Calculated properties

crystal & space group & system & method & remark & result & experiment \\
\hline
MoVN$_2$ & P-6m2, #187 & - & PBE+D2 & - & average DOS within approximately ±0.2 eV of the Fermi level 0.489 states/eV per atom; average v$_F$ 4.120 10⁵ m/s & - \\
In3AlO6 & R3 & +1.6% biaxial strain in the (0001) plane & LDA & - & atomic volume 11 Å³/atom & - \\
ordered PbHf$_{0.5}$Zr$_{0.5}$O$_3$ & R3m, #160 & - & PBE & doubtful & hole conductivity effective mass (directional harmonic mean) 0.933 m_0 & - \\
SiGe$_{11}$ & P3m1, #156 & - & PBEsol & - & ΔE$_f$ 0.0 eV/atom & - \\
ScPS4 & I-4 & - & LDA & - & lowest optical-branch frequency at the BZ center (negative for an imaginary mode) 88.17 cm^-1; average electronic part of the relative permittivity 8.505; directionally averaged long-wavelength refractive index 2.916 & - \\
Bi$_2$Cd$_2$O$_7$ & C2/m, #12 & - & PBEsol & doubtful: it relaxed to a cell whose proportions differ from the given one's by over 8% & atomic volume 17 Å³/atom & - \\
PdCo$_2$ & P-3m1, #164 & -1% biaxial strain in the (0001) plane & MEAM (force field) & - & lowest optical-branch frequency at the BZ center (negative for an imaginary mode) 154.2 cm^-1 & - \\
InGa3Se4 & P3m1 & - & PBE+D3(BJ) & - & electron effective mass m* 0.09 m_0 & - \\
rock-salt MgS & Fm-3m, #225 & - & HSE06@PBE & - & theoretical direct band gap 4.956 eV & - \\
cubic SnCsI$_3$ & - & - & PBEsol & - & mass density 4.582 g/cc; average nearest-neighbor distance 3.313 Å; unit cell dimension a 6.119 Å; mean Sn-site bond distance (CN = 6) 3.060 Å & a = 6.219 Å (α, cubic perovskite, high-temperature phase, stable above 426 K) \\
ordered Ba$_{0.5}$Sr$_{0.5}$Hf$_{0.5}$Ti$_{0.5}$O$_3$ & F-43m, #216 & -1.6% biaxial strain in the (001) plane & PET-MAD-S 1.6 (machine-learned potential) & - & E$_{strain}$ 8.163 meV atom⁻¹; average of the two in-plane principal stresses (tension taken as positive) -6.365 GPa & - \\
Cd$_4$CuAs$_3$ & P-6m2, #187 & - & PBE & - & atomic volume 22 Å³/atom & - \\
ordered Hf$_{0.5}$Ti$_{0.5}$O$_2$ & I-4m2, #119 & at 5 GPa & vdW-DF-cx & - & atomic volume 12 Å³/atom & - \\
SrTiSi2 & Pmc21 & at 2 GPa & PW91 & - & theoretical electronic band gap 0.0 eV & - \\
IrSbFe2O6 & Cmc21, orthorhombic & - & r2SCAN & - & net magnetization 0.9 μ_B/atom & - \\
Sn$_3$HfTe$_8$ & P-3m1, #164 & - & PBE+D3(BJ) & - & mass density 7.145 g/cc; average nearest-neighbor distance 2.918 Å; unit cell dimension a 8.374 Å; unit-cell parameter c 5.953 Å; mean Te-site bond distance (CN = 3) 2.974 Å & - \\
SnTiSr$_2$O$_6$ & P4/mmm, #123 & - & PBEsol & - & theoretical electronic band gap 1.9 eV & - \\
GeSiCSn & Pmm2, #25 & - & revPBE & - & average DOS within approximately ±0.2 eV of the Fermi level 0.275 states/eV per atom; average v$_F$ 8.458 10⁵ m/s & - \\
ordered GaP$_{0.25}$As$_{0.75}$ & Amm2, #38 & +3% biaxial strain in the (001) plane & PET-OMat-S (machine-learned potential) & - & lowest optical-branch frequency at the BZ center (negative for an imaginary mode) 60.30 cm^-1 & - \\
Y$_2$GaSc$_2$N$_5$ & I4/mmm, #139 & - & PBEsol & - & unit cell dimension a 3.309 Å; unit-cell parameter c 22.51 Å; mass density 5.491 g/cc; average nearest-neighbor distance 2.159 Å; minimum distance from Ga to its nearest neighbors 2.033 Å; distance from gallium to the furthest atom in its first coordination sphere 2.033 Å & - \\
InB2As3 & P-3m1 & - & r2SCAN+rVV10 & - & average DOS within approximately ±0.4 eV of the Fermi level 0.345 states/eV per atom & - \\
WAgP$_2$Se$_6$ & C2, #5 & - & LDA & - & ΔE$_f$ 0.0 eV/atom & - \\
PtZrTiS6 & - & sheet, +3% biaxial strain in its plane & PBE & - & ionization potential (IP) 6.4 eV & - \\
CuAu-ordered Ga2PAs & P-4m2 & +1.6% biaxial strain in the (001) plane & HSE06@PBE & - & theoretical direct band gap 1.329 eV & GaP0.5As0.5 (alloy, F-43m): smallest direct gap 2.04 eV (polycrystal, 1e+17 carriers per cm³, 300 K, electroreflectance) \\
wurtzite GaP & P6$_3$mc, #186 & - & PBEsol & - & lowest optical-branch frequency at the BZ center (negative for an imaginary mode) 74.86 cm^-1 & - \\
K4ZnAsP & No. 160 & [11-20] axis strained uniaxially by +3% & PBEsol & - & electron effective mass m* 0.25 m_0 & - \\
MoFeSr$_3$O$_7$ & I4mm, #107 & - & PBE & doubtful & net magnetization 0.3 μ_B/atom & - \\
Ir$_4$GdB$_4$ & P4$_2$/n, #86 & - & PBE+U & - & unit cell dimension a 7.658 Å; unit-cell parameter c 3.989 Å & a = 7.571, c = 3.979 Å (NdCo4B4 type, X-ray diffraction) \\
TiSi$_2$O$_6$ & C222, #21 & - & GW (G0W0@PBE) & - & theoretical direct band gap 7.248 eV & - \\
rock-salt ZrC & Fm-3m & - & AM05 & - & average DOS within approximately ±0.2 eV of the Fermi level 0.155 states/eV per atom; average v$_F$ 5.574 10⁵ m/s & - \\
21R-SiC & R3m & +1.6% biaxial strain in the (0001) plane, other dimensions held & PBE & - & hole conductivity effective mass (directional harmonic mean) 0.500 m_0; E$_{strain}$ 9.399 meV atom⁻¹; average of the two in-plane principal stresses (tension taken as positive) 8.745 GPa & unstrained SiC (α, hexagonal, P63mc): hole mass 1 m_e \\
orthorhombic HfPbO$_3$ & Pbam, #55 & - & HSE06@PBE & - & theoretical electronic band gap 3.8 eV & band gap 3.4 eV (perovskite, optical measurement) \\